| crystal | symmetry | system | method | result | lab value |
|---|---|---|---|---|---|
| K2CdO2 | Pbcn | Cs substituting for K, 1 in 16 | PBEsol | computed widest gap near the Fermi level 1.420 eV; computed gap between filled and empty levels 1.420 eV | - |
| trigonal Zr9Si15GeC23 | P31m, no. 157 | - | optB88-vdW | computed widest gap near the Fermi level 0.556 eV; computed gap between filled and empty levels 0.556 eV | - |
| HfV2MoO10 | Pmn21 | Zr substituting for Hf, 1 in 4 | DD-r2SCANH | computed widest gap near the Fermi level 4.409 eV; computed gap between filled and empty levels 4.409 eV | - |
| trigonal In3Ga5Se6S2 | P3m1, no. 156 | - | GW (G0W0@r2SCAN) | computed widest gap near the Fermi level 1.601 eV; computed gap between filled and empty levels 1.601 eV | - |
| monoclinic Cu2HgSiS3Te | Cm, no. 8 | - | MS1 | computed widest gap near the Fermi level 0.463 eV; computed gap between filled and empty levels 0.463 eV | - |
| AgCN4H4 | P-1 | neutral nitrogen antisite on the silver site, 40-atom cell | HSE06+D3(BJ) | computed widest gap near the Fermi level 1.909 eV; computed gap between filled and empty levels 1.651 eV; net spin moment of the cell 2 μB | - |
| monoclinic Cd5ZnS6 | Pm, no. 6 | point defect Cd_i[0], 24 atoms/cell | HSE06 | computed widest gap near the Fermi level 0.931 eV; computed gap between filled and empty levels 0.495 eV | - |
| monoclinic CsAgPSe3 | P21/c, no. 14 | point defect S_P, on 1 of 4 sublattice sites | r2SCANh | computed widest gap near the Fermi level 1.193 eV; computed gap between filled and empty levels 1.193 eV; net spin moment of the cell 1 μB; largest spin moment on one atom 0.426 μB | undoped CsAgPSe3 (P21/c): band gap 2.55 eV (powder, 295 K, diffuse reflectance) |
| triclinic Re2SeTe3 | P-1, no. 2 | - | r²SCAN | computed widest gap near the Fermi level 0.561 eV; computed gap between filled and empty levels 0.561 eV | - |
| tetragonal Mg7ZnO8 | P4/mmm, no. 123 | point defect Ca_Mg (site 4 of 4), on 1 of 28 sublattice sites | HSE03 | computed widest gap near the Fermi level 4.580 eV; computed gap between filled and empty levels 4.580 eV | - |
| trigonal In2Al2P3As | P3m1, no. 156 | - | PBEsol | computed widest gap near the Fermi level 1.313 eV; computed gap between filled and empty levels 1.313 eV | - |
| tetragonal Be2SSe | I-42d, no. 122 | - | SOGGA11 | computed widest gap near the Fermi level 2.393 eV; computed gap between filled and empty levels 2.393 eV | - |
| PbGeTeO6 | P312 | S substituting for Te, 1 in 6 | HSE06 | computed widest gap near the Fermi level 3.540 eV; computed gap between filled and empty levels 3.540 eV | - |
| TlCdZrF7 | Cmcm | In substituting for Cd, 1 in 4 | DD-RSH-CAM | computed widest gap near the Fermi level 3.913 eV; computed gap between filled and empty levels 3.480 eV; net spin moment of the cell 1 μB; largest spin moment on one atom 0.620 μB | - |
| trigonal SrZnO2 | P3121, no. 152 | point defect V_Sr[0], 36 atoms/cell | HSE06 | computed widest gap near the Fermi level 3.281 eV; computed gap between filled and empty levels 0.094 eV; net spin moment of the cell 2 μB; largest spin moment on one atom 0.397 μB | SrZnO2 (Pnma): band gap 3.95 eV (nanostructure, optical absorption edge) |
| AcFBrI | - | ultrathin sheet | PBEsol | computed widest gap near the Fermi level 3.586 eV; computed gap between filled and empty levels 3.586 eV | - |